Calculated properties

| compound | space group | case | theory | V/N [Å³ per atom] | lab value |
|---|---|---|---|---|---|
| HfMoS3Te | P3m1 | at 1 GPa | DFT (LDA) | 19 | - |
| anatase TiO₂ | - | +0.8% biaxial strain in the (001) plane | DFT-PBEsol | 11 | unstrained TiO2 (I41/amd): volume 11.37 Å³/atom (298 K, diffraction) |
| monoclinic MoTaNb₂W₄ | #12 | - | r²SCAN+SOC | 17 | - |
| monoclinic ScMo₅ | #12 | - | WC | 16 | - |